When NiRh2Zn3 [P4/mmm, tetragonal] (on the lattice of NiAu2Zn3) is calculated with DFT (PBEsol), the basal-plane ρe-ph at room temperature is 9.579 micro-ohm cm, the c-axis electron-phonon resistivity at room temperature is 12.86 micro-ohm cm, the electron-phonon coupling strength λ is 0.222 and the electron MFP at room temperature is 12.66 nm.

We ran DFT (r2SCAN) on ScRu2Ga [Fm-3m, cubic] and found that its electronic DOS in a window of about ±0.2 eV centered on the Fermi energy is 1.086 states/eV per atom, its Fermi-surface average of vF is 3.594 10⁵ m/s, its direction-averaged Drude plasma frequency is 5.523 eV and its bulk resistivity × MFP, directional mean is 6.619 10⁻¹⁶ Ω m².

When LuScSe2 [R-3m, rhombohedral] is calculated with PET-MAD-S 1.6 (machine-learned potential), the G_VRH is 40.21 GPa, the VRH-averaged elastic modulus E is 104.3 GPa, the elastic stiffness coefficient c11 is 137.3 GPa, the elastic stiffness coefficient c12 is 47.38 GPa, the elastic stiffness coefficient c13 is 71.70 GPa and the elastic stiffness coefficient c33 is 114.4 GPa.

When tetragonal zirconium oxysulfide [P4/nmm, tetragonal] is calculated with DFT (r2SCAN), the lattice parameter along the a axis is 3.601 angstrom, the lattice parameter c is 6.376 angstrom, the D_calc is 5.596 g/cm³ and the mean nearest-neighbour distance is 2.381 angstrom. Experimentally, ZrOS (cubic, P213) has a density of 4.87 g/cm³.

When MgLaAg2Zn2 [P-3m1, trigonal] is calculated with SevenNet-0 (machine-learned potential), the bulk elastic modulus is 53 GPa.

We ran DFT (PBEsol) on Ca4N2Se [Cmcm, orthorhombic] (remark: without LO-TO splitting) and found that its highest phonon wavenumber at q = 0 (without LO–TO splitting) is 502 1/cm.

We ran MACE-MPA-0 (machine-learned potential) on CaLa2Zn [P4/mmm, tetragonal] and found that its average volume per atom is 34 Å3/atom.

When ZrSe [Pnma, orthorhombic] (on the lattice of TiSe) is calculated with DFT (r2SCAN), the electronic DOS in a window of about ±0.4 eV centered on the Fermi energy is 0.335 states/eV per atom.

We ran GFN1-xTB (tight binding) on Al5P4As [Imm2] (remark: without LO-TO splitting) and found that its highest phonon wavenumber at q = 0 (without LO–TO splitting) is 410 1/cm.

We ran SCAN on Li2AgSn [Fm-3m, cubic] and found that its average volume per atom is 17 Å3/atom. When Li2AgSn (Fm-3m) is measured, the volume is 17.68 Å³/atom (diffraction).

When thallium iodide (TlI) [Fm-3m, cubic] is calculated with optB88-vdW, the average volume per atom is 44 Å3/atom. Experimentally, TlI (Pm-3m) has a volume of 36.99 Å³/atom (diffraction).

We ran BLYP on KRb2VO4 [I-42m, tetragonal] (at 2.5 GPa) and found that its mean high-frequency relative permittivity is 2.813, its direction-averaged n(0) is 1.677 and its birefringence n∥ − n⊥ relative to the optic axis is -0.017.

When InBiTa2O8 [P-1, triclinic] (+0.8% biaxial strain in the (001) plane) is calculated with MACE-MPA-0 (machine-learned potential), the strain-induced change in total energy is 1.029 meV per atom and the direction-averaged in-plane stress σip (positive for tension) is 1.544 GPa.

When ordered Zr0.75Ti0.25S2 [R-3m, rhombohedral] is calculated with vdW-DF2, the E_form is -1.7 eV/atom.

When Ti3Zr3Au2 [R32] is calculated with DFT (PBEsol), the electronic DOS in a window of about ±0.2 eV centered on the Fermi energy is 0.991 states/eV per atom, the G_VRH is 66.88 GPa, the VRH-averaged elastic modulus E is 172.8 GPa, the elastic stiffness coefficient c11 is 225.1 GPa, the elastic stiffness coefficient c12 is 93.88 GPa and the elastic stiffness coefficient c13 is 99.22 GPa.

We ran HISS on CoPdNi2 [P4/mmm, tetragonal] (remark: doubtful: it relaxed to a cell whose proportions differ from the given one's by over 8%) and found that its elastic stiffness coefficient c13 is 76.11 GPa, its elastic stiffness coefficient c33 is 194.9 GPa, its elastic stiffness coefficient c44 is 41.58 GPa, its maximum atom-resolved spin moment is 2.598 Bohr magnetons, its Poisson's ratio νH in the Hill approximation is 0.340 and its longitudinal sound velocity vl (polycrystalline) is 4.622 km s⁻¹.

When Ti3PtCo2 [P4/mmm, tetragonal] is calculated with DFT (PBEsol), the electronic DOS in a window of about ±0.2 eV centered on the Fermi energy is 1.104 states/eV per atom, the near-EF spin polarization is 17.68 %, the G_VRH is 59.48 GPa, the VRH-averaged elastic modulus E is 162.0 GPa, the elastic stiffness coefficient c11 is 261.1 GPa and the elastic stiffness coefficient c12 is 149.5 GPa.

We ran DFT (r2SCAN) on Y2Na2S2TeSe [Amm2, orthorhombic] and found that its calculated band gap is 1.6 eV.

We ran DFT (r2SCAN) on H2As2ZrO6 [P-3] and found that its conduction-band effective mass is 1.25 m_0.

When SrPb5Te6 [C2/m, monoclinic] (on the lattice of SrCa5Te6) is calculated with B1WC, the calculated band gap is 1.5 eV.

When MgHfSiO5 [Cc] (at 4 GPa) is calculated with SOGGA, the mean high-frequency relative permittivity is 3.417 and the direction-averaged n(0) is 1.849.

When Cu2CdSiS4 [Pc, monoclinic] is calculated with hybrid DFT (HSE06), the calculated minimum vertical band gap is 2.543 eV. Experiment gives Cu2CdSiS4 (Pmn21) an optical gap of 2.52 eV (at an unstated temperature, by diffuse reflectance spectroscopy).

We ran HSE06+D3(BJ) on InAl2Se3 [C2/m, monoclinic] (on the lattice of InAl2Te3) and found that its calculated minimum vertical band gap is 1.877 eV.

When Pb3SiGe4 [Pmm2] is calculated with r2SCAN+rVV10 (remark: doubtful: it includes the strain energy of another functional's geometry), the E_form is 0.2 eV/atom.